First-principles data

We ran MS-B86bl on Co4PdNi (space group P-6m2) and found that its volume is 11.5 Å³/atom.

When Ag2ZnSiSSe3 (space group Cc) is calculated with r²SCAN, the volume is 23.2 Å³/atom.

When RaMoF₆ (space group R-3m, rhombohedral) is calculated with r²SCAN, the volume is 15.7 Å³/atom.

When Ti₆TaAl₅ (space group Cmmm, orthorhombic) is calculated with r2SCAN+rVV10+SOC, the volume is 16.2 Å³/atom.

We ran BEEF-vdW on Nb₃MoRu₂ (space group P4/mmm, tetragonal) and found that its volume is 16.4 Å³/atom.

We ran SCAN on WC-type molybdenum monocarbide (-1% uniaxial strain along [1-100]) and found that its volume is 10.3 Å³/atom.

When KRuAlH₆ (space group P312, trigonal) is calculated with MACE-MPA-0 (machine-learned potential), the volume is 11.2 Å³/atom.

We ran PBEsol on cubic sodium tetraselenoantimonate (at 4.5 GPa) and found that its volume is 22.0 Å³/atom. As measured, Na3SbSe4 (I-43m) at ambient pressure has a volume of 26.38 Å³/atom (diffraction).

When orthorhombic MnAl₆ (-0.8% uniaxial strain along [010]) is calculated with r2SCAN+rVV10, the volume is 14.8 Å³/atom.

When GeSi₃C₃Sn (space group P3m1, trigonal) (-2% uniaxial strain along [0001]) is calculated with r²SCAN, the volume is 13.9 Å³/atom.

We ran GFN1-xTB (tight binding) on Ge4SiC (space group P3m1) (-3% biaxial strain in the (0001) plane) and found that its volume is 18.8 Å³/atom.

When FeCoPd₄Mn₁₀ (space group C2/m, monoclinic) is calculated with PET-OMat-S (machine-learned potential), the volume is 13.3 Å³/atom.